Calculated properties

| formula | symmetry | theory | volume [Å³/atom] | lab value |
|---|---|---|---|---|
| CdSn₂S₃ | Imm2 | rVV10 | 25 | - |
| IrSn₂ | Fm3̄m | r²SCAN | 22 | volume 21.22 Å³/atom (diffraction) |
| MgRh₃In₂ | Cmmm | r²SCAN | 16 | - |
| HfNbS₂Te₂ | P2/m | r2SCAN+D3(BJ) | 25 | - |